DFT results

According to PBEsol, Ta(W) (next to 3 Se and 3 Te) in trigonal W2SeTe3 [P3m1] (x_Ta = 25%) (remark: doubtful: the moment doesn't fit the electron count, so bands are partly filled on this k-mesh) has a total magnetic moment per cell of 0.561 μ_B and a largest single-site spin moment (m_max) of 0.495 μ_B.
At the r2SCAN level, trigonal ZnMgO2(11-20) [P3m1] (9.9-Å-thick slab) (remark: doubtful: it includes the strain energy of another functional's geometry) shows a surface formation energy of 1.32 J/m².
At the GFN1-xTB (tight binding) level, a sheet of PtSSe shows an electronic DOS in a window of about ±0.4 eV centered on the Fermi energy of 0.034 states/eV per atom.
When undoped TiS2 (P-3m1) is measured, the band gap is 0.2 eV (approximate, degenerate semiconductor). At the GFN1-xTB (tight binding) level, a neutral Ti vacancy in TiS2 [I41/amd] (24-atom cell) shows a theoretical maximum gap around the Fermi energy of 0.250 eV and a theoretical HOMO-LUMO gap of 0.250 eV.
At the HSE06@PBE level, O(i)^0 in orthorhombic B3NP2 [Imm2] (periodic cell with 30 atoms) shows a theoretical maximum gap around the Fermi energy of 1.456 eV and a theoretical HOMO-LUMO gap of 1.456 eV.
According to SevenNet-l3i5 (machine-learned potential), triclinic GaScGeSiO7 [P1] has a Hill shear modulus of 55.29 GPa, a VRH Young's modulus of 146.1 GPa, a highest Γ-point phonon frequency of the simulation cell of 1015 cm-1, a VRH Poisson's ratio of 0.321, a longitudinal wave velocity of the polycrystalline aggregate of 7.036 km/s and a transverse sound velocity v_t of the polycrystalline aggregate of 3.613 km/s.
At the PBE level, monoclinic Al4Cu3 [C2/m] shows an electronic DOS in a window of about ±0.4 eV centered on the Fermi energy of 0.350 states/eV per atom.
According to PET-OMAD-S (machine-learned potential), the (110) surface of SnSi2 [Imma] (3.9 Å film, hydrogen-capped) has an excess energy per unit surface area vs. the bulk and free H2 molecules of 0.221 J/m².
At the HSE06 level, a sheet of trigonal Zn2PBr [P3m1] (2-layer) shows a theoretical E_g (direct) of 0.895 eV.
When WS2 (R3m) is measured, the electron affinity is 3.62 eV (film, 1 layer, inverse photoemission with UPS). At the PBE0@PBE level, a sheet of 2H-tungsten disulfide (5-layer) shows a conduction band minimum below the vacuum level of 3.47 eV.
According to revPBE, hexagonal InMg5(10-10) [P-62m] (9.6-Å-thick slab) (remark: doubtful: it includes the strain energy of another functional's geometry) has a surface formation energy of 0.76 J/m².
At the PBEsol level, tetragonal PdFe2Ru(110) [P4/mmm] (6.3-Å-thick slab) (remark: not the ground state) shows a theoretical electronic band gap of 0.00 eV.